Computed values

Compound & Space group & Case & Functional & Volume [Å³ per atom] & measured \\
\hline
InAl$_2$P$_2$Sb & Cm & - & PET-OMAD-S (machine-learned potential) & 24.5 & - \\
Zn$_2$CuGaSe$_4$ & Amm2 & - & r²SCAN & 22.5 & - \\
NaSbO$_3$ & Cmcm & +1% uniaxial strain along [010] & SevenNet-l3i5 (machine-learned potential) & 12.0 & unstrained NaSbO3 (R-3): volume 12.92 Å³/atom (diffraction) \\
CoPtNi$_2$Si$_4$ & I4mm & - & PBEsol & 11.9 & - \\